Calculated properties

When NbTaW4 intermetallic in Cmmm is calculated with HSE06, the atomic volume is 16 Å³/atom. We ran HSE06 on Ti2MoS5Se in P3m1 and found that its computed band gap is 0.0 eV. When NbAgGa2 intermetallic in P4/mmm is calculated with r²SCAN (remark: doubtful), the mean magnitude of the group velocity on the Fermi surface is 6.344 10⁵ m/s. Experiment gives unstrained Ca2Ge (P63mc) a volume of 31.39 Å³/atom (diffraction). We ran PET-OMat-S (machine-learned potential) on antifluorite Ca2Ge ((001) in-plane biaxial strain of +0.75%) and found that its atomic volume is 32 Å³/atom. When Ca2BiI in R-3m is calculated with PBEsol, the incompressibility is 26 GPa. We ran PBEsol on La3Au3Bi2SbH3 in R3 and found that its atomic volume is 21 Å³/atom. When FeCoS2 (iron cobalt sulfide) in P-4m2 is calculated with HSE06, the computed band gap is 0.0 eV. When Y2NiZn intermetallic in P4/mmm is calculated with LDA, the minimum optical phonon frequency ω_min at the Γ point (imaginary modes negative) is 96.39 1/cm. When Ca3SeTe2 in P-3m1 is calculated with HSE06, the computed band gap is 2.3 eV. When TaVC (tantalum vanadium carbide) in Cm is calculated with r2SCAN+SOC, the electronic density of states near the Fermi level (within about 0.2 eV) is 0.418 states/eV per atom. When Lu2BiSbO6 in R3 ((0001) in-plane biaxial strain of +0.5%) is calculated with PBEsol, the ε_⊥ (normal to the (0001) plane) is -0.037 %. When Mg3GaC (magnesium gallium carbide) in Pm-3m is calculated with HSE06, the ΔH_f is 0.2 eV/atom. We ran PBEsol on YCuZn intermetallic in Cmcm and found that its resistivity ρ at 300 K is 24 micro-ohm cm. When NbPtGe (niobium platinum germanide) in P21/m is calculated with r²SCAN, the ΔH_f is -0.5 eV/atom. When Bi2Te2S (R-3m) is measured, the band gap is 0.22 eV (polycrystal, from the Seebeck coefficient against temperature). We ran evGW0@r2SCAN on tetradymite Bi2Te2S and found that its computed band gap is 0.7 eV. We ran PBEsol on Bi2Si2O7 in C2/m and found that its ΔH_f is -2.1 eV/atom. When BaZnCu2 intermetallic in C2/m is calculated with PET-OMAD-S (machine-learned potential), the atomic volume is 22 Å³/atom. When unstrained BaFeO3 (cubic perovskite, Pm-3m) is measured, the saturation moment per atom is 0.7 μB (powder, in a saturating field, magnetisation). When cubic perovskite BaFeO3 ((111) in-plane biaxial strain of +1.2%) is calculated with PBEsol, the net magnetic moment μ is 0.7 μB/atom. When SrIrGe2 (strontium iridium germanide) in R-3m is calculated with LDA, the incompressibility is 92 GPa. When HfZr2VN4 (hafnium zirconium vanadium nitride) in P2/m is calculated with PET-OMat-S (machine-learned potential) (remark: without LO-TO splitting), the highest phonon wavenumber at q = 0 (without LO–TO splitting) is 579 1/cm. When Mg2Sc2Cu intermetallic in I4/mmm is calculated with r2SCAN+rVV10, the atomic volume is 20 Å³/atom. When BaBiAsO6 in P312 is calculated with HSE06 (remark: doubtful), the directionally averaged hole effective mass (harmonic mean) is 3.321 m₀. In experiments on PbTe (rock salt, Fm-3m), the highest zone-centre phonon is 18 cm⁻¹ (5 K, optical spectroscopy). We ran LDA on PbTe (lead telluride) in P63/mmc (remark: without LO-TO splitting) and found that its highest phonon wavenumber at q = 0 (without LO–TO splitting) is 111 1/cm. When HfTiSn2 in P4/mmm (on the lattice of HfTiAl2) is calculated with r2SCAN-L, the computed band gap is 0.0 eV. We ran rVV10 on MoSe2 (molybdenum selenide) in R-3m and found that its atomic volume is 21 Å³/atom. When Ga4BiSb3 (gallium bismuth antimonide) in I4mm is calculated with HSE06+D3(BJ), the computed band gap is 0.0 eV. We ran HSE06 on Ba2Ca3Bi2O2 in P-4m2 (remark: doubtful: the cell and its end members may not have kept one structure) and found that its energy relative to the composition-weighted average of Ba5Bi2O2 and Ca5Bi2O2 in their P4/mmm forms is 58.27 meV/atom. When TiRuCoGa intermetallic in F-43m is calculated with SevenNet-0 (machine-learned potential), the modulus of rigidity (Hill average) is 52.46 GPa, the isotropic Young's modulus in the Voigt–Reuss–Hill (VRH) scheme is 144.9 GPa, the elastic stiffness coefficient c11 is 244.9 GPa, the elastic stiffness coefficient c12 is 182.5 GPa, the elastic stiffness coefficient c44 is 74.30 GPa and the Hill-averaged Poisson ratio is 0.381. We ran optB86b-vdW on ScAgGa2 in P4/mmm and found that its computed band gap is 0.0 eV. When ZrIr2Cu intermetallic in P4/mmm is calculated with PBEsol (remark: without LO-TO splitting), the highest phonon wavenumber at q = 0 (without LO–TO splitting) is 224 1/cm. Experiment gives TeBiI (P3m1) a formation enthalpy of -82.58 kJ/mol (298 K, EMF data of Aliev and Babanly 2008). We ran rVV10 on TeBiI in P3m1 and found that its ΔH_f is -0.5 eV/atom. We ran r²SCAN on NaCa2InBr6 (sodium calcium indium bromide) in R3 and found that its ε(0) is 9.